{"compound": "SrCaPb2Te4", "space_group": "P2/m, #10", "system": "Al replacing Pb (site 1 of 2), 1/8 substitution", "method": "r2SCAN meta-GGA", "calculated widest gap near the Fermi level [eV]": 0.661, "calculated gap between filled and empty levels [eV]": 0.203}
{"compound": "AgAlTe2", "space_group": "I-42d", "system": "Au substituting for Al, 1 in 10", "method": "HSE06 hybrid DFT", "calculated widest gap near the Fermi level [eV]": 1.599, "experiment": "undoped AgAlTe2 (I-42d): band gap 2.35 eV"}
{"compound": "ilmenite-type zinc metasilicate", "space_group": "R-3, #148", "system": "Rh replacing Si, 1/8 substitution", "method": "LC-ωPBE", "remark": "doubtful: the run may have ended in a false, metastable or unconverged electronic or spin state", "calculated widest gap near the Fermi level [eV]": 6.318, "calculated gap between filled and empty levels [eV]": 0.000}
{"compound": "Ba2LaNbO6", "space_group": "C2/m, #12", "method": "rev-vdW-DF2", "calculated widest gap near the Fermi level [eV]": 3.142, "calculated gap between filled and empty levels [eV]": 3.142}